Formula  Symmetry  Case  Functional  Remark  Calculated band gap [eV]  experiment
CaSrTiZrO6  F-43m  -  HSE06 hybrid DFT  -  4.00  -
BeCd3O4  I-42m  -  HSE06@PBE  -  1.69  -
A-type La2O3  -  +6.75% [1-100]/[11-20] shear strain  PBE0@PBE  doubtful  6.33  unstrained La2O3 (P-3m1): band gap 5.34 eV (optical spectra)
SnSi4C5  P3m1  -2.4% biaxial strain in the (0001) plane  GFN1-xTB (tight binding)  -  1.83  -
NiAl2  C2/m  -  GGA-PBEsol  -  0.00  -
In3PAs2  P3m1  uniaxial [0001] strain of -2%  HSE06 hybrid DFT  doubtful: the step to a band edge, which was taken from another method's bands, may not hold here  0.19  unstrained In3PAs2 (alloy, F-43m): band gap 0.7 eV (0 K, transmission edge and photoluminescence)
CrN  P-6m2  fixed MoN cell  GGA-PBE  -  0.00  -
CoAs2  P21/c  -  optB88-vdW  doubtful: the gap is so narrow that the bands may be crossed or inverted  0.05  band gap 0.35 eV (thermal gap, approximate)
YInSc2Al2N6  C2  uniaxial [010] strain of -0.8%  DFT-LDA  -  1.40  -
Mg3Se2Te  P3m1  -0.75% biaxial strain in the (0001) plane  WC  -  1.66  -
HgInGaTe4  Aem2  -  GGA-PBEsol  -  0.24  -
RhNiCuAl  P4mm  -  SCAN  -  0.00  -
ordered W0.75Mo0.25SeTe  Pmm2  -  PBE0@PBE  -  1.73  -
ordered W0.25Mo0.75N  P-3m1  uniaxial [1-100] strain of -1%  DFT-LDA  -  0.00  -
HfS2  -  sheet  GGA-PBEsol  -  1.16  -
InAl2BN4  Pm  -  LAK  -  2.96  -